PBE+D3(BJ) predicts that NbMoS4 (space group P-6m2, hexagonal) has a density of states N(E) averaged over approximately EF ± 0.2 eV of 0.430 states/eV per atom. r2SCAN gives ZrN (space group P63/mmc) a density of states N(E) averaged over approximately EF ± 0.2 eV of 0.261 states/eV per atom. r2SCAN+rVV10 predicts that MgHfBi2 (space group R-3m, rhombohedral) has a density of states N(E) averaged over approximately EF ± 0.2 eV of 0.284 states/eV per atom and an average band velocity magnitude at EF of 5.573 10⁵ m/s. LDA predicts that Cu2CoPtAl4 (space group Cmmm, orthorhombic) has a density of states N(E) averaged over approximately EF ± 0.2 eV of 0.412 states/eV per atom, a spin polarization ratio near the Fermi energy of -9.68 % and a highest spin magnetic moment among all atomic sites of 0.199 μ_B. PBEsol gives InLiO (space group P4/mmm, tetragonal) (under biaxial strain of +1.5% in the (001) plane, other dimensions fixed) a density of states N(E) averaged over approximately EF ± 0.2 eV of 0.160 states/eV per atom, an E_strained − E_unstrained of 2.387 meV/atom and a mean in-plane stress σ∥ (positive = tensile) of 2.236 GPa. r2SCAN predicts that Ti3Ta2Co4Cu (space group P4mm, tetragonal) (same cell size and shape as Ti3Ta2Ru4Cu) has a density of states N(E) averaged over approximately EF ± 0.2 eV of 0.628 states/eV per atom, a spin polarization ratio near the Fermi energy of 33.86 % and a highest spin magnetic moment among all atomic sites of 1.658 μ_B. r2SCAN+rVV10 predicts that CrZrCN (space group R3m, rhombohedral) (remark: not the ground state) has a density of states N(E) averaged over approximately EF ± 0.2 eV of 0.248 states/eV per atom, an average band velocity magnitude at EF of 4.078 10⁵ m/s, a spin polarization ratio near the Fermi energy of 52.67 % and a highest spin magnetic moment among all atomic sites of 2.764 μ_B. PBE predicts that TiMoSi4 (space group Amm2, orthorhombic) (uniaxially strained by +1.6% along [100]) has a density of states N(E) averaged over approximately EF ± 0.2 eV of 0.611 states/eV per atom, an E_strained − E_unstrained of 2.207 meV/atom and a uniaxial stress (tension positive) of 2.425 GPa. LDA predicts that FeSn (space group P6/mmm, hexagonal) (same cell size and shape as FeGe) has a density of states N(E) averaged over approximately EF ± 0.2 eV of 0.839 states/eV per atom, a spin polarization ratio near the Fermi energy of -66.82 % and a highest spin magnetic moment among all atomic sites of 1.231 μ_B. Experimentally, unstrained FeSn (hexagonal kagome (CoSn type), P6/mmm) has an ordered moment of 1.85 μB (for Fe, 100 K). rev-vdW-DF2 predicts that Tl2SbBr (space group P-6m2, hexagonal) has a density of states N(E) averaged over approximately EF ± 0.2 eV of 0.273 states/eV per atom. PBEsol predicts that Fe5Co3 (space group Im-3m, cubic) has a density of states N(E) averaged over approximately EF ± 0.2 eV of 0.493 states/eV per atom, a spin polarization ratio near the Fermi energy of -34.78 % and a highest spin magnetic moment among all atomic sites of 2.653 μ_B. PBEsol gives InBNSb (space group R3m, rhombohedral) (uniaxially strained by +0.75% along [11-20]) a density of states N(E) averaged over approximately EF ± 0.2 eV of 0.126 states/eV per atom, an E_strained − E_unstrained of 0.432 meV/atom and a uniaxial stress (tension positive) of 1.080 GPa.